First-principles data

[DFT-LDA] NbWC2 (space group P4/mmm): density of states within about 0.4 eV of the Fermi level = 0.406 states/eV per atom
[r2SCAN meta-GGA] GaBSb2 (11-20) (space group #160), d_slab = 8.0 Å: ionization energy = 4.8 eV
[GGA-PBEsol] ordered Mg0.25Cd0.25Zn0.5O (11-20) (space group #156), d_slab = 8.3 Å: mean distance to the nearest neighbour = 1.953 Å, distance between the film's outermost nuclei = 7.298 Å, shortest distance between two atoms = 1.851 Å
[r2SCAN meta-GGA] Hf2TiVO8 (space group #6): computed widest gap near the Fermi level = 2.323 eV, computed gap between filled and empty levels = 0.854 eV
[HSE06 hybrid DFT] ordered ScAuSn0.5Ge0.5 (space group #115) (remark: doubtful: it includes the strain energy of another functional's geometry): energy of mixing from ScAuSn and ScAuGe in the F-43m structure = 15.30 meV/atom
[HSE06@PBE] ordered SnSe1.25S0.75 (space group #8), S_Sn⁰ (next to 1 S and 5 Se), supercell size: 24 atoms: computed widest gap near the Fermi level = 1.141 eV, computed gap between filled and empty levels = 1.141 eV
[PBE0@PBE] ordered SnS1.25Se0.75 (space group #160), S_Se⁰, supercell size: 24 atoms: computed widest gap near the Fermi level = 2.117 eV, computed gap between filled and empty levels = 2.117 eV; vs experiment: undoped SnS1.25Se0.75 (alloy, P-3m1): optical gap = 1.71 eV (300 K, piezoreflectance)
[GGA-PBEsol] ordered W0.5Mo1.5PtAg (space group #6): density of states within about 0.4 eV of the Fermi level = 0.815 states/eV per atom
[HSE06@PBE] Y4SeSTe4 (space group Imm2): computed band gap = 1.4 eV
[DFT-LDA] ReAg2Cl6 (space group R-3), sheet, 2 layers: ionization energy = 6.3 eV
[GGA-PBEsol] KAlGeO4 (space group #159), Ga_Ge, substituted fraction x = 1/6: net spin moment of the cell = 1.001 μB, largest spin moment on one atom = 0.149 μB
[r2SCAN meta-GGA] PdSbSe (space group #198), N_i⁰, supercell size: 24 atoms: density of states within about 0.4 eV of the Fermi level = 0.395 states/eV per atom
[r2SCAN+rVV10] PtMoSe3Te (space group P3m1), As substituting for Te, 1 in 4: density of states within about 0.4 eV of the Fermi level = 0.463 states/eV per atom
[LDA (VWN)] hexagonal close-packed Ru (0001), d_slab = 4.2 Å (remark: doubtful: it includes the strain energy of another functional's geometry): surface energy = 3.1 J/m²
[GGA-PBE] NaSn2As2 (space group #166): volume = 27 Å³ per atom; vs experiment: volume = 25.55 Å³/atom (diffraction)
[r2SCAN meta-GGA] ScTaO4 (space group #119): formation energy = -3.5 eV per atom
[r2SCAN+rVV10] TiSnS4 (space group #8) (remark: doubtful: it includes the strain energy of another functional's geometry): formation energy = -1.0 eV per atom
[HSE06 hybrid DFT] YbH2 (space group Pnma), (100) surface, 11.3 Å film (remark: 4f levels left out): electron affinity = 2.0 eV
[BLYP] bcc Mo (111), d_slab = 9.9 Å: computed band gap = 0.0 eV; vs experiment: bulk Mo (Im-3m): band gap = 0 eV (a metal, no gap)
[r2SCAN+rVV10] Fe4Ni (110) (space group #87), d_slab = 13.5 Å: density of states within about 0.2 eV of the Fermi level = 0.760 states/eV per atom, spin polarisation near the Fermi level = -65.15 %, largest spin moment on one atom = 3.193 μB
[GGA-PBEsol] TiVGeSi3 (space group #5): density of states within about 0.2 eV of the Fermi level = 0.337 states/eV per atom
[r2SCAN meta-GGA] β-GaS (space group P63/mmc), sheet, 1 layer: electron affinity = 3.7 eV
[GGA-PBE] CoPtAuCu (110) (space group #25), d_slab = 8.9 Å: density of states within about 0.2 eV of the Fermi level = 0.830 states/eV per atom, largest spin moment on one atom = 1.995 μB
[AM05+U] ScLa2FeO6 (space group #148) (remark: not the ground state): hole mass (harmonic mean over directions) = 1.118 m_e, largest spin moment on one atom = 4.278 μB
[PW91] LiH2OBr (space group #63), Se_Br, substituted fraction x = 1/8: net spin moment of the cell = 1 μB, largest spin moment on one atom = 0.693 μB
[revTPSS] rutile HfO2 (001), d_slab = 8.0 Å (remark: doubtful: it includes the strain energy of another functional's geometry): surface energy = 2.1 J/m²
[r2SCAN+D4] wurtzite GaN (10-10), d_slab = 5.5 Å: electron affinity = 3.7 eV; vs experiment: electron affinity = 4.06 eV ((10-10) face, scanning tunnelling spectroscopy in vacuum)
[PBE+D4] CuGaAsCl (space group Cc), (010) surface, 7.9 Å film: ionization energy = 4.8 eV
[GGA-PBEsol] Mo3CrN4 (space group #164), In_Cr, substituted fraction x = 1/4: density of states within about 0.4 eV of the Fermi level = 0.503 states/eV per atom, spin polarisation near the Fermi level = 6.46 %, net spin moment of the cell = 3.39 μB, largest spin moment on one atom = 1.079 μB
[GGA-PBEsol] rock salt TiN (110) (space group #225), d_slab = 8.9 Å: mean distance to the nearest neighbour = 2.034 Å, distance between the film's outermost nuclei = 7.386 Å, shortest distance between two atoms = 1.978 Å
[DFT-LDA] YAl2N3 (space group Cmc21), (110) surface, 15.0 Å film: electron affinity = 1.9 eV
[HSEsol] Al2CO (space group R3m), (11-20) surface, 9.7 Å film: computed band gap = 0.9 eV